Computed values

compound  symmetry  theory  remark  formation energy [eV per atom]  measured
Zn2RuZr3  P-3m1  MACE-MPA-0 (machine-learned potential)  -  -0.36  -
CuAu2Sr  R-3m  SevenNet-l3i5 (machine-learned potential)  -  -0.48  -
ZnYPS  R-3m  OFR2  doubtful: it includes the strain energy of another functional's geometry  -1.28  -
NbRbCsI6  F-43m  r²SCAN+rVV10  doubtful: it includes the strain energy of another functional's geometry  -1.36  -
Cd4ZnHgSe5Te  Cm  PBEsol  -  -0.47  -
BiI2Br  P1  HSE06+D3(BJ)  -  -0.88  -
NiCu2Ti5  I4/mmm  PBEsol  -  -0.07  -
H2MnOCl2  Pnma  HSE06  -  -1.36  formation enthalpy = -789.6 kJ/mol (298 K, quoted from the National Bureau of Standards tables)